Q: What does r²SCAN give for LiBe₄ (P3̄m1)?
A: The magnetization M is 0.02 μB/atom.

Q: What does r2SCAN+rVV10 give for Cs₂Hg₂BiSb (Imm2)?
A: The magnetization M is 0.00 μB/atom.

Task: estimate the HSE result for SrCd(SeCN)4 (P-1).
Answer: calculated minimum vertical gap between the valence and conduction bands 4.03 eV

Task: estimate the GGA-PBEsol result for LiPt₂Cu (R3̄m).
Answer: room-temperature resistivity 4.6 uOhm cm

Task: estimate the HSE result for RbKSn₂O₃ (R3̄m).
Answer: calculated minimum vertical gap between the valence and conduction bands 1.73 eV, mass density 4.31 g/cm^3 and decomposition energy ΔE_d (compound minus competing phases) 8 meV per atom

Q: What does derived from HSE06+D3 and from r2SCAN's bands fitted to HSE06's (with spin-orbit coupling) give for Li₂Ca₂Se₃ (R3̄m) (temperature: 300, bands: hse06, carriers: holes, doping: 19)?
A: The calculated E_gap with SO coupling is 3.29 eV.

Q: What does r²SCAN give for Al(HF₂)F₂ (Cccm)?
A: The electronic dielectric constant is 1.87, the lowest optical phonon frequency ω_opt(Γ) is -51 cm-1 and the highest phonon frequency at Γ with the non-analytical term correction is 1890 cm-1.

Q: What does PBE0 give for beta-LiAlH₄?
A: The calculated bandgap energy is 5.77 eV.

Task: estimate the r²SCAN result for Ba₂Pb(BO₃)₂ (C2/m).
Answer: volume 14.9 Å3/atom

Q: What does r²SCAN give for K₂NbVO₆ (R3m)?
A: The mass density is 4.24 g/cm^3, the decomposition energy ΔE_d (compound minus competing phases) is 70 meV per atom and the crystal binding energy relative to isolated atoms is 5.58 eV atom⁻¹.

Q: What does r²SCAN give for ScZrGe (I4/mmm)?
A: The heat of formation is -0.73 eV atom⁻¹.

Task: estimate the r²SCAN result for C14 ZrOs₂.
Answer: mass density 15.60 g/cm^3, decomposition energy ΔE_d (compound minus competing phases) -10 meV per atom, crystal binding energy relative to isolated atoms 7.74 eV atom⁻¹ and density of states at the Fermi level 0.80 per eV per atom

Q: What does r2SCAN+rVV10 give for shandite Rh3Sn2S2 (R-3m)?
A: The volume is 17.5 Å3/atom.

Task: estimate the anisotropic Eliashberg theory in PBEsol, with spin-orbit coupling result for BaSrAu2Sb2 (P-6m2).
Answer: Tc within anisotropic Migdal-Eliashberg theory (SOC included) 0.0 K

Q: What does r²SCAN give for tetragonal PdBi₂?
A: The volume is 25.2 Å3/atom.
In experiments on PdBi2 (I4/mmm), the volume is 24.46 Å³/atom (diffraction).

Task: estimate the HSE result for KSc(SO₄)₂ (P3̄).
Answer: calculated bandgap energy 6.77 eV

Q: What does r2SCAN+rVV10 give for TaO₂Br (Cmcm)?
A: The splitting between the top two valence bands at the VBM is 0.36 eV, the minimum energy separation to the next conduction band for states near the CBM is 0.26 eV, the minimum splitting between the top two valence bands near the VBM is 0.05 eV, the larger of the average electron and hole effective masses is 2.00 m0 and the heavier-to-lighter carrier mean effective mass ratio is 3.98.

Task: estimate the r²SCAN result for chalcopyrite ZnGeAs₂ (I4̄2d).
Answer: calculated Kane energy at the minimum direct band gap 5.18 eV and calculated absorption onset offset E_onset − E_g 0.21 eV

Q: What does r²SCAN give for ScSbO₃ (R3m)?
A: The magnetization M is 0.00 μB/atom.

Q: What does GGA-PBE give for PbBi₂O₅ (C2/c)?
A: The mass density is 8.39 g/cm^3, the decomposition energy ΔE_d (compound minus competing phases) is 46 meV per atom and the crystal binding energy relative to isolated atoms is 3.96 eV atom⁻¹.

Q: What does r2SCAN+rVV10 give for K₂PtH₅ (P4/mmm)?
A: The max. plasma freq. is 5.75 eV and the ω_p,max/ω_p,mid is 4.0.

Q: What does GGA-PBEsol give for Ra₃Mg₂Hg (P3̄m1)?
A: The logarithmic average phonon frequency ω_log is 6.6 meV and the λ⟨ω²⟩ is 33 meV².

Q: What does r²SCAN give for GaRhO₃ (R3c)?
A: The static dielectric constant used in the polaron calculation is 12.5.

Task: estimate the DD-RSH-CAM with spin-orbit coupling result for BaP₂O₆ (P2₁2₁2₁).
Answer: calculated lowest direct band-to-band transition energy minus band gap in DD-RSH-CAM 0.00 eV